In the lab, Ba (Im-3m) shows a band gap of 0 eV (a metal, no gap). We ran WC on hexagonal close-packed barium and found that its theoretical band gap is 0.00 eV.
We ran r²SCAN-L on Sc₈P₃Te₃S (R3̄m, rhombohedral) and found that its density of states within about 0.4 eV of the Fermi level is 0.539 states/eV per atom.
When Rh₃Si (I4/mcm, tetragonal) is calculated with MS1, the density of states within about 0.2 eV of the Fermi level is 0.756 states/eV per atom.
When Y₆As₂P₃Bi (C2, monoclinic) is calculated with HSE06 (remark: doubtful: it includes the strain energy of another functional's geometry), the energy of mixing from Y6As5Bi and Y6P5Bi in the C2/m structure is 4.781 meV/atom.
When the (010) surface of TiMn2Pt3 (Cmmm) (11.8 Å film) is calculated with SevenNet-0 (machine-learned potential) (remark: not the ground state), the surface energy is 1.29 J/m2.
We ran HSE12s on Cr₂ScTe₄ (C2/m, monoclinic) and found that its density of states within about 0.2 eV of the Fermi level is 0.153 states/eV per atom, its spin polarisation near the Fermi level is 99.99 % and its largest spin moment on one atom is 3.742 μB.
We ran HSE06 on FePd4Co2Pt2 (C2/m) (remark: doubtful: it includes the strain energy of another functional's geometry) and found that its energy of mixing from FePd4Pt4 and FePd4Co4 in the C2/m structure is -75.99 meV/atom.
We ran HISS on a nanosheet of PbGe₂Br₆ (C2/m, monoclinic) (1 layer) and found that its theoretical band gap is 3.52 eV.
We ran LDA on a neutral O interstitial defect in Ni₃PtRu₃Ge₄ (P3m1, trigonal) (33-atom cell, from the pure elements) (remark: doubtful: it includes the strain energy of another functional's geometry) and found that its formation energy is -2.60 eV.
When the ordered Ba₀.₅Sr₀.₅RuO₃ (100) surface (I4̄2m, tetragonal) (5.6 Å film) is calculated with PBEsol (remark: doubtful), the work function is 4.09 eV.
We ran optB88-vdW on Sc₃MgN (P1, triclinic) and found that its density of states within about 0.4 eV of the Fermi level is 0.996 states/eV per atom.
We ran r2SCAN on a neutral In-on-La antisite (10-fold site) in InZn₂La₄ (R3̄m, rhombohedral) (28-atom cell, from the pure elements) and found that its formation energy is 0.13 eV.